DFT results

Calculations on half-Heusler TiNiSb with AM05 (remark: without LO-TO splitting) yield a highest Γ-point phonon frequency of 228 cm⁻¹.
In the lab, unstrained Ba2Zr6BCl17 (I4/m) shows a = 11.473, c = 9.881 Å (diffraction). With DFT-PBEsol, we obtain for Ba2Zr6BCl17 (I4/m) (+2.4% biaxial strain in the (110) plane) a unit-cell parameter c of 10.08 Å, a theoretical density of 3.578 g/cc, a mean nearest-neighbor separation of 2.537 Å, a minimum distance from Zr to its nearest neighbors of 2.281 Å, a largest Zr–ligand distance in the first coordination shell of 2.715 Å and a relative change in the (110) interplanar spacing of -1.517 %.